DFT results

[r2SCAN meta-GGA] InLuSe2 (#38): lowest optical-branch frequency at the BZ center (negative for an imaginary mode) = 37.72 1/cm
[HSE03] AlY (#63) (remark: doubtful: it relaxed to a cell whose proportions differ from the given one's by over 8%): computed E_gap = 0.00 eV
[DFT-LDA] Zn3PbS3Te (#156) (remark: doubtful: it includes the strain energy of another functional's geometry): enthalpy of formation = -0.54 eV/atom
[GGA-PBEsol] GaInRbCsO4 (#82), at a pressure of 9 GPa: mean atomic volume = 16.0 Å³/atom
[r2SCAN meta-GGA] CuZnBa (#187): density ρ = 5.592 g/cm^3, mean NN distance = 2.866 angstrom, length of lattice vector a = 4.459 angstrom, lattice constant c = 4.591 angstrom, avg. NN distance at the Zn site (3 neighbors) = 2.574 angstrom
[PET-OMAD-S (machine-learned potential)] calcite-type magnesium carbonate, at a pressure of 5 GPa: G_VRH = 80.05 GPa, Young's modulus (Voigt–Reuss–Hill average) = 200.7 GPa, c11 = 307.2 GPa, c12 = 88.30 GPa, c13 = 72.80 GPa, c33 = 181.5 GPa; vs observed: MgCO3 (R-3c) at ambient pressure: C12 = 75.6 GPa (ultrasonic); MgCO3 (magnesite, R-3c) at ambient pressure: shear modulus = 68 GPa (single crystal, 298 K, isotropic average), Young's modulus = 169.7 GPa, C11 = 259 GPa (298 K), C13 = 58.8 GPa, C33 = 156 GPa
[GGA-PBEsol] SrSc2Se4 (Fd-3m): computed E_gap = 1.58 eV
[GGA-PBEsol] GaNiFeNb (#119): magnetic moment = 0.40 μ_B/atom
[HISS+SOC] LuBaTe2 (#166): density of states N(E) averaged over approximately E_F ± 0.2 eV = 0.399 states/eV per atom, average Fermi velocity = 6.361 10⁵ m/s
[rev-vdW-DF2] strontium thiogallate (#97): mean atomic volume = 23.6 Å³/atom
[rVV10] Ge3S5Se (#8): G_VRH = 21.34 GPa, Young's modulus (Voigt–Reuss–Hill average) = 54.37 GPa, ν_VRH = 0.274
[LMBJ] RbKTe (#216) (remark: doubtful): harmonic mean of the directional hole effective masses = 4.015 m_e